Calculated properties

- Mg3MnO4 (space group Pm-3m), -1% biaxial strain in the (001) plane: GGA-PBEsol volume 9.6 Å³/atom
- Ge2SbGaS5 (space group P3m1): vdW-DF-C09 volume 20.5 Å³/atom
- ZrTiN2 (space group C2/m), -1.5% uniaxial strain along [001]: GGA-PBEsol volume 10.5 Å³/atom
- PbSbO3 (space group #221): GGA-PBE volume 15.1 Å³/atom
- GeSi2O6 (space group #21): r²SCAN volume 14.5 Å³/atom
- Cu2AuSn (space group #225): WC volume 15.5 Å³/atom
- Fe3PtNi3 (space group #160): PET-OMat-S (machine-learned potential) volume 12.1 Å³/atom
- GaBPAs (space group #160): PET-MAD-S 1.6 (machine-learned potential) volume 16.8 Å³/atom
- BaSrZrTiO6 (space group #25), under uniaxial strain of -1.5% in the [001] direction: MACE-MPA-0 (machine-learned potential) volume 14.0 Å³/atom
- Sr2TiSnO6 (space group #123): GGA-PBEsol volume 12.6 Å³/atom
- SnGe2Sb2Se6 (space group #160): rev-vdW-DF2 volume 26.0 Å³/atom
- DyFeCo4 (space group #187), -1% (0001) biaxial strain: GGA-PBEsol volume 12.9 Å³/atom
- ordered WSe1.75Te0.25 (space group #8): GFN1-xTB (tight binding) volume 18.9 Å³/atom
- HfZr2Zn (space group #225): GGA-PBE volume 20.4 Å³/atom
- Ta2VN3 (space group #174): optB88-vdW volume 10.8 Å³/atom
- Cu2CdZnO4 (space group #8): PET-OMat-S (machine-learned potential) volume 13.1 Å³/atom
- CdCo2O3 (space group #12), +1% (001) biaxial strain: PET-OMat-S (machine-learned potential) (remark: doubtful) volume 11.2 Å³/atom
- Ag2Hg (space group #194): PET-OMAD-S (machine-learned potential) volume 18.2 Å³/atom
- Pb2C (space group #74): GGA-PBE volume 25.5 Å³/atom
- Ti3VO8 (space group #65), -2.4% (100) biaxial strain: GGA-PBEsol volume 9.8 Å³/atom
- Zr2Rh4AlSb (space group #166): GGA-PBEsol volume 16.2 Å³/atom
- BeZnSeTe (space group #160): GGA-PBE volume 23.2 Å³/atom
- wurtzite ZnTe, at 4 GPa: GGA-PBEsol volume 26.1 Å³/atom; vs experimental value: ZnTe (P63mc) at ambient pressure: volume = 27.59 Å³/atom (diffraction)
- WC-type NbN (space group #187): r²SCAN volume 10.9 Å³/atom; vs experimental value: volume = 10.44 Å³/atom (diffraction)
- ordered Cd0.25Zn0.75Te (space group #156): GGA-PBE volume 31.1 Å³/atom
- Li6PBi (space group #187): PET-OMAD-S (machine-learned potential) volume 17.4 Å³/atom
- SnBr4 (space group #14): PET-MAD-S 1.6+D3(BJ) (machine-learned potential) volume 36.2 Å³/atom; vs experimental value: volume = 38.96 Å³/atom (diffraction)
- Co3RhAl4 (space group Im-3m), -1.5% biaxial strain in the (110) plane: PET-OMAD-S (machine-learned potential) volume 11.5 Å³/atom
- Sc3BAl2N6 (space group #38): GGA-PBEsol volume 11.0 Å³/atom
- CoI2 (space group P-3m1), at 1 GPa: rev-vdW-DF2 volume 25.8 Å³/atom
- beta-cristobalite-type GeO2 (space group #122): rVV10 volume 16.0 Å³/atom; vs experimental value: GeO2 (P42/mnm): volume = 9.26 Å³/atom (diffraction)
- Pt2NiCuAl5 (space group #156): revTPSS volume 16.1 Å³/atom